| Formula | Symmetry | Case | observed | Theory | Remark | Result |
|---|---|---|---|---|---|---|
| monoclinic Pb2CoTeO6 | P21/c | - | ordered moment 2.43 μB (monoclinic ordered double perovskite, for Co, 5 K, neutron powder diffraction) | r²SCAN | - | largest spin moment on one atom 2.680 μB |
| InScN2 | P3m1 | - | - | WC | - | mean electron effective mass 0.20 electron masses |
| colquiriite-type LiCaCrF6 | - | [1-100], [0001] shear strain component = +6.75% | - | PBEsol | doubtful | mean electron effective mass 6.33 electron masses |
| tetragonal Pb2HfNbO6 | I4mm | - | - | MACE-MPA-0 (machine-learned potential) | - | elastic constant C44 20.02 GPa; Poisson's ratio (Hill average) 0.361; longitudinal speed of sound in a polycrystal 4.174 km/s; transverse speed of sound in a polycrystal 1.945 km/s; elastic Debye temperature 267.7 K |